{"formula": "orthorhombic barium gold silicide (BaAu₅Si₂)", "sg": "Pnma", "xc": "r2SCAN", "magnetic moment [μB/atom]": 0.00}
{"formula": "hexagonal scandium hafnium nitride (Sc₂HfN)", "sg": "P6₃/mmc", "xc": "r2SCAN", "computed band gap [eV]": 0.00}
{"formula": "tetragonal ordered HgSe₀.₅S₀.₅", "sg": "P4̄m2", "xc": "r2SCAN", "bulk modulus [GPa]": 51}
{"formula": "hexagonal Hf-Cu-Ga compound HfCuGa", "sg": "P6₃/mmc", "xc": "r²SCAN+rVV10", "bulk modulus [GPa]": 145}
{"formula": "orthorhombic cesium zinc sulfide (Cs₂Zn₃S₄)", "sg": "Ibam", "xc": "r2SCAN", "bulk modulus [GPa]": 33}
{"formula": "tetragonal zinc indium telluride (Zn₅In₂Te₈)", "sg": "I4̄m2", "xc": "perturbation theory (r²SCAN)", "electronic permittivity, as AMSET was given it": 8.4}
{"formula": "monoclinic LaCO", "sg": "C2/m", "xc": "r²SCAN+rVV10", "shear modulus [GPa]": 25, "Young's modulus [GPa]": 68}
{"formula": "monoclinic chromium vanadium telluride (CrV₂Te₄)", "sg": "Cm", "xc": "r2SCAN", "ratio of the second-greatest to the greatest of the three principal plasma energies": 0.73, "share of sunlight that a flat surface absorbs [%]": 63, "transmittance of daylight through a film 10 nm thick [%]": 43, "plasmonic quality −ε1/ε2 at 633 nm": 0.00, "reflectance at 633 nm [%]": 33, "contrast of the reflectance between polarisations at 633 nm [points]": 5}
{"formula": "rhombohedral CdInSbTe", "sg": "R3m", "case": "(112̄0) face", "xc": "r²SCAN+rVV10", "ionization potential [eV]": 5.11}
{"formula": "monoclinic PdSeO₄", "sg": "C2/c", "xc": "HSE06", "formation energy [eV/atom]": -0.54}
{"formula": "CsCl-type FeRh", "xc": "r²SCAN+DMFT at 600 K with a fixed double counting, paramagnetic, from the conductivity under 0.5 eV", "plasma energy of the conductivity under 0.5 eV by DMFT [eV]": 5.33}
{"formula": "hexagonal niobium telluride (Nb₃Te₄)", "sg": "P6₃/m", "xc": "LDA", "bulk modulus [GPa]": 73, "experiment": "bulk modulus = 70 GPa (synchrotron powder X-ray diffraction in a diamond anvil cell)"}
{"formula": "rhombohedral niobium nitride (Nb₃N₂)", "sg": "R3̄c", "xc": "HSE06", "magnetic moment [μB/atom]": 0.00}
{"formula": "tetragonal K₂MgSiTe₄", "sg": "I4̄2m", "xc": "HSE06", "volume [Å³/atom]": 33.5}
{"formula": "CuPt-ordered In₀.₅Ga₀.₅P", "xc": "HSE06", "volume [Å³/atom]": 23.0}
{"formula": "tetragonal Zn₂SnSiP₄", "sg": "I4̄", "xc": "G0W0 from r²SCAN, with spin-orbit coupling where it matters, at 300 K", "density-of-states mass of the electrons by G0W0 [mₑ]": 0.53}